Calculated properties

HSE06 run on tetragonal CuC₄N₆ in P4₂/mnm finished: maximum spin magnetic moment on a single atom = 0.759 μ_B; vs experiment: CuC4N6 (Pnnm): ordered moment = 1.05 μB (powder, for Cu)
PBEsol run on rhombohedral Lu₃IrO₆ in R-3 (remark: doubtful) finished: hole effective mass (harmonic mean over directions) = 2.352 m₀
WC run on tetragonal TiPd in P4/mmm finished: average DOS within approximately ±0.2 eV of the Fermi level = 1.363 states/eV per atom, mean Fermi speed = 3.446 10⁵ m/s
MS0 run on rhombohedral ordered Sn₀.₆Ge₀.₁Si₀.₃ in R3m, +3% biaxial strain in the (0001) plane (remark: doubtful: the k-mesh, or the interpolation on it, may be too coarse) finished: average DOS within approximately ±0.2 eV of the Fermi level = 0.067 states/eV per atom
MACE-MPA-0 (machine-learned potential) run on monoclinic Sn₂Cr₃Se₈ in C2/m finished: G_VRH = 17.74 GPa, Young's modulus (Voigt–Reuss–Hill average) = 43.16 GPa, polycrystalline Poisson's ratio ν (Hill average) = 0.217, longitudinal sound velocity v_l (polycrystalline) = 3.013 km s⁻¹, polycrystalline shear wave velocity = 1.812 km s⁻¹, θ_D from elastic constants = 206.2 K
r2SCAN run on trigonal In₂Al₄P₃Sb₃ in P3m1 finished: average volume per atom = 26.5 A^3/atom
r2SCAN run on rhombohedral AgNi₃Cu₃Al in R3m finished: density = 8.674 g/cm³, mean nearest-neighbour (NN) spacing = 2.423 Å, lattice constant a = 4.067 Å, length of lattice vector c = 20.11 Å, Ag-site bond length averaged over the 14 nearest neighbours = 2.688 Å
r2SCAN run on gadolinium iodide (GdI₃), freestanding sheet finished: net magnetic moment μ = 1.75 μ_B/atom
PBEsol run on Ir8Li3ZnGe4 in I4/mmm (remark: without LO-TO splitting) finished: highest phonon wavenumber at q = 0 (without LO–TO splitting) = 482 cm^-1
PBEsol run on tetragonal Co₃Sn₂Sb in P4/mmm finished: average volume per atom = 15.1 A^3/atom
HISS run on Sc4TiCd5 in P4/mmm, -1% biaxial strain in the (110) plane finished: theoretical energy band gap = 0.00 eV
SevenNet-l3i5 (machine-learned potential) run on cubic YVO₃ in Pm-3m finished: G_VRH = 16.72 GPa, Young's modulus (Voigt–Reuss–Hill average) = 48.47 GPa, elastic stiffness constant C11 = 166.8 GPa, elastic stiffness constant C12 = 154.6 GPa, elastic stiffness constant C44 = 31.98 GPa, polycrystalline Poisson's ratio ν (Hill average) = 0.449
PET-MAD-S 1.6 (machine-learned potential) run on tetragonal Ca₃Sn₂O₇ in I4/mmm (remark: without LO-TO splitting) finished: highest phonon wavenumber at q = 0 (without LO–TO splitting) = 774 cm^-1
WC run on defect chalcopyrite manganese gallium selenide, -0.5% uniaxial strain along [001] finished: maximum spin magnetic moment on a single atom = 4.192 μ_B; vs experiment: unstrained MnGa2Se4 (I-4): ordered moment = 4.8 μB (for Mn, neutron powder diffraction at 4.2 and 3 K)
PBEsol run on trigonal Ag₃RhCo₆ in P3m1, on the lattice of Ir3RhCo6 finished: average DOS within approximately ±0.2 eV of the Fermi level = 0.954 states/eV per atom, spin polarisation near the Fermi level = -46.97 %, maximum spin magnetic moment on a single atom = 1.750 μ_B
LDA run on hexagonal TiAuAl in P6₃/mmc, +1.5% biaxial strain in the (10-10) plane, other dimensions held finished: average DOS within approximately ±0.2 eV of the Fermi level = 0.987 states/eV per atom
r2SCAN-L run on C6H16I2N2Pd in C2/c, at 2 GPa (remark: doubtful) finished: hole effective mass (harmonic mean over directions) = 2.002 m₀
HSE06 run on tetragonal Ba₄Mg₃Al in P4/mmm finished: average volume per atom = 40.4 A^3/atom
HLE17 run on monoclinic Ag₂CdSiS₃Te in Cm, +1.6% biaxial strain in the (001) plane finished: hole effective mass (harmonic mean over directions) = 1.019 m₀
PBEsol run on orthorhombic La₃CeCu₂O₈ in Amm2, at 4 GPa finished: largest Ce–ligand distance in the first coordination shell = 2.246 Å, relative change in volume ΔV/V_0 = -2.504 %
PBEsol run on cubic iron (Fe) in Fm-3m, +0.5% uniaxial strain along [111] finished: average volume per atom = 9.9 A^3/atom; vs experiment: unstrained Fe (Fm-3m): volume = 11.58 Å³/atom (diffraction)
r2SCAN run on monoclinic Ni₄AuIn in C2/m, at 5 GPa finished: average DOS within approximately ±0.2 eV of the Fermi level = 1.131 states/eV per atom
Stillinger-Weber (force field) run on monoclinic Cd₄Zn₂S₃Te₃ in Cm, +1% biaxial strain in the (001) plane, other dimensions held finished: energy difference ΔE with respect to the unstrained lattice = 2.276 meV atom⁻¹, mean in-plane stress (negative in compression) = 1.314 GPa
SG4 run on cubic lithium gallium nitride (Li₃GaN₂) in Ia-3, -3% biaxial strain in the (110) plane finished: theoretical energy band gap = 2.38 eV; vs experiment: unstrained Li3GaN2 (Ia-3): optical gap = 4.15 eV (optical absorbance)